DFT results

Crystal & Space group & System & Method & Remark & Result & measured \\
\hline
C8H6F3NO & P-1 & under 1.5 GPa & r²SCAN+D3(BJ)-ATM & - & volume per atom 8.9 Å^3/atom & C8H6F3NO (P-1) at ambient pressure: volume 10.30 Å³/atom (150 K, diffraction) \\
NbVBr6 & P-31m & - & rev-vdW-DF2 & - & magnetic moment 0.22 μB per atom & - \\
PtAu4 & Immm & - & vdW-DF-cx & - & calculated VBM–CBM gap 0.00 eV & - \\
DyAgSe2 & R-3m & - & AM05+U & doubtful: the run may have ended in a false, metastable or unconverged electronic or spin state & average DOS within approximately ±0.2 eV of the Fermi level 1.421 states/eV per atom; mean Fermi speed 1.247 10⁵ m/s; degree of spin polarisation around E_F -73.06 %; maximum site-projected spin moment 4.594 μB & - \\
C26H12Se8 & P-1 & on the lattice of C26H12S8 & rVV10 & doubtful & electron effective mass m* 2.86 m₀ & - \\
WCo3Al2 & P4/mmm & - & DFT-r2SCAN & doubtful: two programs disagree under PBEsol & imaginary refractive index (589 nm) 3.229 & - \\
Cu4Zn3 & Immm & - & AM05 & - & average DOS within approximately ±0.2 eV of the Fermi level 0.263 states/eV per atom & - \\
Hf2Rh2Zn & Immm & - & DFT-PBEsol & - & 193 nm refractive index 1.415; imaginary refractive index (193 nm) 2.275 & - \\
LiNbN2 & R-3m & - & DFT-r2SCAN & - & calculated VBM–CBM gap 1.36 eV & - \\
Bi3SbTe3 & P21/m & - & DFT-r2SCAN & doubtful & electron effective mass m* 0.22 m₀ & - \\
NaGaO2 & P63/mmc & - & PET-MAD-S 1.6 (machine-learned potential) & - & volume per atom 12.3 Å^3/atom & NaGaO2 (Pna21): volume 13.12 Å³/atom (diffraction) \\
La3Cr2N6 & I4/mmm & AFM stacking of FM (100) layers & DFT-PBEsol & - & magnetic moment 0.00 μB per atom & - \\
Ta3Ni4 & I4/mmm & +1.6% biaxial strain in the (110) plane & DFT-HSE06 & - & calculated VBM–CBM gap 0.00 eV & - \\
CrPd9Ag2 & P4/mmm & spin-paired calculation & TPSS & doubtful: it includes the strain energy of another functional's geometry & total energy with respect to the ferromagnetically initialized calculation 736.7 meV per Cr atom & - \\
CoNiP & P4/nmm & +3% biaxial strain in the (100) plane & DFT-r2SCAN & doubtful: the average over energy may be far from the value at the Fermi level itself, and can even change the other way & average DOS within approximately ±0.2 eV of the Fermi level 0.200 states/eV per atom & - \\
AgGaOS & P21/c & - & LDA+U & - & calculated VBM–CBM gap 0.56 eV & - \\